Formula, Space group, System, expt., Method, Remark, Result
Ba2Pd4PSb3, P4mm, -, -, DFT (PBE), -, E_f -0.69 eV/atom
Cd₃Mg₃S₄Se₂, Cm, -, -, DFT (PBEsol), -, V/N 19.6 Å3/atom
ordered Sn₀.₂₅Ge₀.₇₅Se, Pm, +3% (001) biaxial strain, -, PBE0, -, calculated band gap 1.99 eV
ordered MoSe₁.₅Te₀.₅, P3m1, +0.8% (0001) biaxial strain, -, PBE+D3(BJ), -, unit-cell parameter a 3.358 angstrom; cell length c 12.92 angstrom; density 7.323 g/cm3; nearest-neighbor distance averaged over all atoms 2.568 angstrom; min. Mo–1NN distance 2.533 angstrom; longest Mo bond length in the first coordination shell 2.706 angstrom
B20 CoGe, P213, -, -, rev-vdW-DF2, -, bulk modulus B 161 GPa
ordered Mg₀.₇₅Cd₀.₂₅O, Pm3̄m, -, -, DFT (PBEsol), -, V/N 10.6 Å3/atom
Be₅CdSe₆, P3m1, -, -, PET-OMAD-S (machine-learned potential), -, lowest Γ-point phonon frequency excluding acoustic modes (imaginary reported as negative) 35.08 cm⁻¹
GeSiCSn, P3m1, -, -, DFT (PBE), -, E_f 0.39 eV/atom
NiCu, P4/nmm, -, -, DFT (r2SCAN), -, DOS within ~0.2 eV of EF 0.831 states/eV per atom; average band velocity magnitude at EF 3.215 10⁵ m/s; DOS spin polarization near EF -59.78 %; maximum site-projected spin moment 0.624 μ_B
PdCo3, R-3m, "-2.25% biaxial strain in the (0001) plane, other dimensions held", -, PET-OMat-S (machine-learned potential), -, energy relative to the unstrained structure 18.66 meV atom⁻¹; mean in-plane stress σ∥ (positive = tensile) -10.98 GPa
WTaS₄, P6̄m2, +3% (0001) biaxial strain, -, r2SCAN+D3(BJ), -, lattice strain perpendicular to the (0001) planes -0.847 %
alpha-SnCN₂H₅I₃, Amm2, -, -, HSE06@PBE, -, calculated band gap 1.27 eV
ordered Ga₀.₅Al₀.₅P, R3m, at the lattice parameters of GaAlAs₂, -, GLLB-SC, -, directionally averaged hole effective mass (harmonic mean) 0.264 m_e
Mg2ZnO3, P63mc, -, -, hybrid DFT (HSE06), doubtful: it includes the strain energy of another functional's geometry, "E − E(P3m1 order, 17% unlike pairs) -2.216 meV atom⁻¹"
brannerite-type ZnV2O6, C2/m, at 2 GPa, "ZnV2O6 (C2/m) at ambient pressure: smallest direct gap 2.6 eV (powder, diffuse reflectance)", hybrid DFT (HSE06), -, calculated minimum direct energy gap 3.571 eV
HfSn3O8, P2/m, -, -, DFT (PBEsol), -, V/N 12.3 Å3/atom
Si2N2O, Cmc21, +1.2% biaxial strain in the (001) plane, unstrained Si2N2O (Cmc21): volume 11.82 Å³/atom (diffraction), DFT (PBEsol), -, V/N 12.2 Å3/atom
Bi₂YO₄Cl, P4/mmm, +0.75% (110) biaxial strain, -, DFT-LDA, -, energy relative to the unstrained structure 1.068 meV atom⁻¹; mean in-plane stress σ∥ (positive = tensile) 1.401 GPa
Hf3ZrO8, P-42m, -1% uniaxial strain along [001], -, DFT-LDA, -, calculated minimum direct energy gap 4.290 eV
VTi₃CsO₉, Pmn2₁, -, -, PBE+U, -, unit-cell parameter a 3.813 angstrom; b 6.425 angstrom; cell length c 14.98 angstrom
ordered AlTe₀.₂₅Se₀.₂₅S₀.₅, P3m1, -, -, SevenNet-0+D3(BJ) (machine-learned potential), -, V/N 24.0 Å3/atom
CoAg, Cmmm, on the lattice of CoCu, -, DFT (PBEsol), -, DOS within ~0.2 eV of EF 0.892 states/eV per atom; DOS spin polarization near EF -71.31 %; maximum site-projected spin moment 1.471 μ_B
tetragonal BaTiO3, P4mm, -, "band gap 3.2 eV (tetragonal, approximate)", WC, -, calculated band gap 1.82 eV
MnSb₂Se₂Te₂, -, sheet, -, DFT (r2SCAN), -, magnetic moment 0.71 μ_B/atom
Mg2CdZnO4, C2/m, -2% biaxial strain in the (100) plane, -, DFT-LDA, doubtful: it includes the strain energy of another functional's geometry, energy relative to the unstrained structure 2.095 meV atom⁻¹
GaAl3N4, Pmm2, -, -, PET-MAD-S 1.6 (machine-learned potential), -, lowest Γ-point phonon frequency excluding acoustic modes (imaginary reported as negative) 188.8 cm⁻¹
rock-salt RbH, Fm3̄m, -, "formation enthalpy -12.98 kcal/mol (298 K, dissociation pressure)", PBE+D3(BJ), -, E_f -0.23 eV/atom
GaAuBr₄, C2/m, -, -, DFT-LDA, without LO-TO splitting, highest-frequency Γ mode without LO–TO splitting 283 cm⁻¹
CaTlBr₃, Pm3̄m, -, -, DFT (r2SCAN), doubtful, directionally averaged hole effective mass (harmonic mean) 1.516 m_e
BiRuAl2O6, R3, on the lattice of BiRuFe2O6, -, DFT (PBE), -, DOS within ~0.2 eV of EF 0.447 states/eV per atom; DOS spin polarization near EF -97.43 %; maximum site-projected spin moment 0.757 μ_B
VRuO₃, R3c, -, -, DFT (PBE), not the ground state, magnetic moment 0.00 μ_B/atom
B4N3P, Imm2, -, -, DFT-LDA, doubtful, directionally averaged hole effective mass (harmonic mean) 0.451 m_e